DFT results

With HSE, we obtain for SrPbRu2O6 [Pmma] (Pmma order with 67% unlike pairs) a magnetic moment of 0.40 μB/atom.
With r²SCAN, we obtain for Pb2FeTaO6 [P4/mmm] (remark: not the ground state) a magnetic moment of 0.48 μB/atom.
Calculations on MnFeCo [I4mm] (+2% uniaxial strain along [100]) with GGA-PBE yield a magnetic moment of 2.06 μB/atom.
Calculations on Li2VMo2O8 [P1] with r²SCAN yield a magnetic moment of 0.23 μB/atom.
Calculations on CrRu4NbN6 [No. 164] with LAK yield a magnetic moment of 0.10 μB/atom.
Calculations on HfZr2VN4 [Pmm2] (on the lattice of HfZr2TiN4) with DFT-LDA yield a magnetic moment of 0.06 μB/atom.
With GGA-PBE, we obtain for Sc2Fe3Si [No. 194] a magnetic moment of 0.00 μB/atom.
With GGA-PBEsol, we obtain for FePtPd2Ni4 [No. 25] a magnetic moment of 0.79 μB/atom.
With GGA-PBE, we obtain for Hf6Fe16Si7 [No. 225] a magnetic moment of 0.18 μB/atom.
With PBE+U, we obtain for Eu2CdSe3 [No. 62] a magnetic moment of 2.33 μB/atom.
Calculations on CaCu5-type LaCo5 with DFT-LDA yield a magnetic moment of 1.11 μB/atom. In the lab, it shows a saturation moment per atom of 1.18 μB (CaCu5 type, 4.2 K).
Calculations on TiCu [No. 194] with DFT-LDA yield a magnetic moment of 0.26 μB/atom.
With r²SCAN, we obtain for Sr2FeNbO6 [No. 123] a magnetic moment of 0.47 μB/atom.
With GGA-PBE, we obtain for Sc5Mn2B7 [No. 65] a magnetic moment of 0.00 μB/atom.
Calculations on MnFePtNi9 [No. 156] (-2.4% biaxial strain parallel to (0001), zero out-of-plane strain) with GGA-PBEsol yield a magnetic moment of 0.95 μB/atom.
Calculations on NaCo5O3F5 [No. 8] (uniaxial strain ε = +1.5% along [010]) with GGA-PBE (remark: not the ground state) yield a magnetic moment of 1.07 μB/atom.
Calculations on PbFe2ZrO6 [No. 146] with HSEsol yield a magnetic moment of 0.00 μB/atom.
Calculations on CrTi2HfN4 [No. 47] (+2% equibiaxial strain in (001)) with GGA-PBEsol yield a magnetic moment of 0.23 μB/atom.
Calculations on CoNiCu2 [No. 99] (-3.6% equibiaxial strain in (001)) with GGA-PBEsol yield a magnetic moment of 0.48 μB/atom.
Calculations on FeCoF4 [No. 65] with vdW-DF-C09 yield a magnetic moment of 0.25 μB/atom.
With DFT-LDA, we obtain for NiFe [No. 166] a magnetic moment of 1.51 μB/atom. Experimentally, NiFe (alloy, Fm-3m) has a saturation moment per atom of 1.64 μB (magnetic induction).
With GGA-PBE, we obtain for Co4Ni3Al7 [P3m1] a magnetic moment of 0.33 μB/atom.
With GGA-PBE, we obtain for MnFeNi2 [No. 12] (uniaxial strain ε = -1% along [100]) (remark: not the ground state) a magnetic moment of 1.33 μB/atom.
With r²SCAN, we obtain for BiMnAl2O6 [R3] a magnetic moment of 0.40 μB/atom.